Sn2PSe2 (R-3m) / rev-vdW-DF2 / V/N: 25 A^3/atom
ordered Y2Si2.5Ge0.5 (C2/m), uniaxially strained by -0.5% along [001] / MACE-MPA-0 (machine-learned potential) / V/N: 20 A^3/atom
Hf6SnBi2 (P-62m), 42% unlike-species pairs, P-62m ordering / PET-MAD-S 1.6 (machine-learned potential) / V/N: 23 A^3/atom
In2AgP (Cmcm) / LDA / V/N: 21 A^3/atom
Pt2PbSn (Fdd2) / MACE-MPA-0 (machine-learned potential) / V/N: 22 A^3/atom
FeI3 (R-3) / vdW-DF-cx / V/N: 32 A^3/atom
Ge5Se7 (C2/m), uniaxially strained by +3% along [100] / SevenNet-0 (machine-learned potential) / V/N: 26 A^3/atom
Ba2CuPd3Zn4 (C222) / HSE06 / V/N: 22 A^3/atom
Au7Cu (I4/mmm) / HSE06 / V/N: 17 A^3/atom
RuFe3Al4 (P4/mmm) / HSE06 (remark: doubtful: it relaxed to a cell whose proportions differ from the given one's by over 8%) / V/N: 13 A^3/atom
CaIn2Po4 (I422) / PBEsol / V/N: 35 A^3/atom
Pb7S5Se2 (C2/m), biaxially strained by +1.5% in the (001) plane / r2SCAN / V/N: 28 A^3/atom
WC-type ZrTe / PBEsol / V/N: 23 A^3/atom [observed: volume = 23.63 Å³/atom (diffraction)]
ZnIn2GeO6 (R3) / PBEsol / V/N: 11 A^3/atom
C10H6Cl2CuI4N2 (P-1) / r2SCAN+D3(BJ) / V/N: 18 A^3/atom [observed: volume = 18.06 Å³/atom (293 K, diffraction)]
In3AlP3As (Cm), +2.4% biaxial strain in the (010) plane / CHGNet 0.3.0+D3(BJ) (machine-learned potential) / V/N: 25 A^3/atom
Sc5BiTe4 (Immm) / r2SCAN / V/N: 26 A^3/atom
ordered Ta0.5Nb0.5Ir3 (P-6m2), biaxially strained by +4.5% in the (0001) plane / PBEsol / V/N: 16 A^3/atom
Cs2Ca2H2Cl3F (Cmcm) / SevenNet-0+D3(BJ) (machine-learned potential) / V/N: 25 A^3/atom
Mg4La2AuAg (Amm2), biaxially strained by +3.6% in the (010) plane / r2SCAN / V/N: 26 A^3/atom
TiCo2CuAlGa (Pmm2), 50% unlike-species pairs, Pmm2 ordering / r2SCAN / V/N: 12 A^3/atom
La2Cu2S5 (P42/m) / PET-OMat-S (machine-learned potential) / V/N: 22 A^3/atom
SrMg2Au2Al2 (R-3m) / TPSS / V/N: 22 A^3/atom
AlGa4NP4 (R3m), biaxially strained by -4.5% in the (0001) plane / rMS-RPBEl / V/N: 17 A^3/atom
KTlO (C2/m), uniaxially strained by -0.8% along [100] / PET-OMat-S (machine-learned potential) / V/N: 25 A^3/atom [observed: unstrained KTlO (C2/m): volume = 23.41 Å³/atom (diffraction)]
Cr3Al4 (I4/mmm), -0.8% biaxial strain in the (001) plane / PET-OMat-S (machine-learned potential) / V/N: 13 A^3/atom
SnC (R3m) / PBEsol / V/N: 16 A^3/atom
CoNi5 (P4/mmm), +1.5% biaxial strain in the (001) plane / MEAM (force field) / V/N: 11 A^3/atom
MoRh2 (I4/mmm) / TM / V/N: 14 A^3/atom
Mg2HgS2Te (Imm2) / MACE-MPA-0 (machine-learned potential) / V/N: 28 A^3/atom
MgCd5S5Se (P3m1) / PBEsol / V/N: 25 A^3/atom
zinc-blende InSb / r2SCAN / V/N: 35 A^3/atom [observed: volume = 33.85 Å³/atom (diffraction)]